With DFT (r2SCAN), we obtain for Ag3Bi [Pmmn] (remark: without LO-TO splitting) a highest Γ-point phonon frequency of 138 1/cm.
With vdW-DF-cx, we obtain for MoCu [Amm2] (on the lattice of MoAg) a DOS near E_F (about ±0.2 eV) of 0.757 states/eV per atom.
With r2SCAN+SOC, we obtain for Sn3MoS6Se2 [C2/m] (remark: doubtful: it includes the strain energy of another functional's geometry) a ΔH_f of -0.44 eV per atom.
Calculations on ScAlO3 [P21/m] (-3% biaxial strain in the (100) plane) with DFT (PBEsol) yield a strain energy of 16.58 meV per atom and an average of the two in-plane principal stresses (tension taken as positive) of -7.628 GPa.
With rVV10, we obtain for Mo2SSeTe2 [R3m] an average volume per atom of 22.9 Å3/atom.
Calculations on NaICl2 [P6_3/mmc] with r2SCANh+SOC yield an average volume per atom of 31.9 Å3/atom.
With hybrid DFT (HSE06), we obtain for Ga2In2P3Sb [R3m] a ΔH_f of -0.31 eV per atom.
Calculations on TaMo6 [R-3m] (+1% biaxial strain in the (0001) plane) with EAM (force field) yield a lowest zone-centre optic mode frequency (negative when imaginary) of 135.0 1/cm.
With RS-DDH, we obtain for Ga3GdO6 [R3] (-2.4% axial strain in the [0001] direction) a net magnetic moment μ of 0.70 μB/atom.
With HISS, we obtain for Ni2PdRu [P4/mmm] (remark: doubtful: a missing or small moment may come from starting with too little spin, or none) a DOS near E_F (about ±0.2 eV) of 0.697 states/eV per atom, an average Fermi velocity of 5.000 10⁵ m/s, a Voigt–Reuss–Hill shear modulus of 96.22 GPa, a Young's modulus E in the Hill approximation of 254.3 GPa, an elastic constant C11 of 340.2 GPa and an elastic constant C12 of 170.5 GPa.
With PET-OMat-S (machine-learned potential), we obtain for Ni4PdSc [F-43m] a ΔH_f of -0.38 eV per atom.
With hybrid DFT (HSE06), we obtain for Al2PSb [R3m] (+1.5% axial strain in the [0001] direction) a computed band gap of 0.95 eV.
With hybrid DFT (HSE06), we obtain for 4H-Ag [P63/mmc] (-1% biaxial strain in the (0001) plane) an average volume per atom of 17.5 Å3/atom. Measurements on unstrained Ag (P63/mmc) find a volume of 18.04 Å³/atom (diffraction).
With DFT-LDA, we obtain for GaAl3Rh4Y2 [Amm2] a DOS near E_F (about ±0.4 eV) of 0.492 states/eV per atom.
With PBEsol+DMFT, we obtain for AuNiPt8 [P4/m] a largest screened d-shell local moment in the paramagnetic phase of 0.560 Bohr magnetons, an instantaneous d-shell moment (maximum over sites) of 1.053 Bohr magnetons and a quasiparticle mass enhancement factor m*/m_b of 1.228.
Calculations on Ga2Al2As3Sb [C2] with DFT (r2SCAN) yield a lowest zone-centre optic mode frequency (negative when imaginary) of 82.05 1/cm.
With r2SCAN+SOC, we obtain for Ca2Au [Cmce] a DOS near E_F (about ±0.2 eV) of 0.769 states/eV per atom.
Calculations on Zn2Pb2S3Te [R3m] (with the lattice vectors of Cd2Zn2S3Te) with DFT (PBEsol) yield a lowest zone-centre optic mode frequency (negative when imaginary) of -48.30 1/cm.
Calculations on ZnNbZr [I4mm] with DFT (PBEsol) yield a lowest zone-centre optic mode frequency (negative when imaginary) of 118.0 1/cm.
With DFT-LDA, we obtain for SiGe [P-6m2] ((0001) in-plane biaxial strain of +1%) an average volume per atom of 21.3 Å3/atom.
With GW (G0W0 from PBEsol), we obtain for Zn5HgMg2S8 [P3m1] a computed band gap of 2.02 eV.
With hybrid DFT (HSE06), we obtain for In2Ni3Ge [P6/mmm] a ΔH_f of -0.19 eV per atom.
With MACE-MPA-0 (machine-learned potential), we obtain for ZrSi2 [P6/mmm] an E − E(Cmcm) of 358.6 meV per atom.
Calculations on Cu3PS4 (copper(I) tetrathiophosphate) [P-43m] with SCAN (remark: doubtful: it includes the strain energy of another functional's geometry) yield a ΔH_f of -0.34 eV per atom.
Calculations on Pt3PdCa2 [R-3m] with DFT-LDA (remark: doubtful: it includes the strain energy of another functional's geometry) yield a ΔH_f of -0.93 eV per atom.
With PET-OMat-S (machine-learned potential), we obtain for In2SrP2 [R-3m] a lowest zone-centre optic mode frequency (negative when imaginary) of 53.26 1/cm.
With r2SCAN+rVV10, we obtain for GeH2 (germanium dihydride) [P4_32_12] a computed minimum vertical band gap of 1.628 eV.
With DFT (PBEsol), we obtain for NbSiSb [P4/nmm] a lowest zone-centre optic mode frequency (negative when imaginary) of 110.9 1/cm.
Calculations on HfTe [I4_1md] (sheared by +2.25% between the [110] and [001] axes) with DFT (r2SCAN) yield a strain energy of 1.608 meV per atom and a shear stress τ of 1.080 GPa.
Calculations on PtMn2Ge [P4/mmm] (-1.2% axial strain in the [100] direction) with HSE12 yield a net magnetic moment μ of 2.15 μB/atom.
Calculations on Pb3BeS4 [C2/m] with DFT (PBEsol) yield an average electron effective mass of 0.23 m_0.
With r2SCAN+D4, we obtain for wurtzite-derived Mg2PN3 an average volume per atom of 10.7 Å3/atom. As measured, it has a volume of 10.87 Å³/atom (diffraction).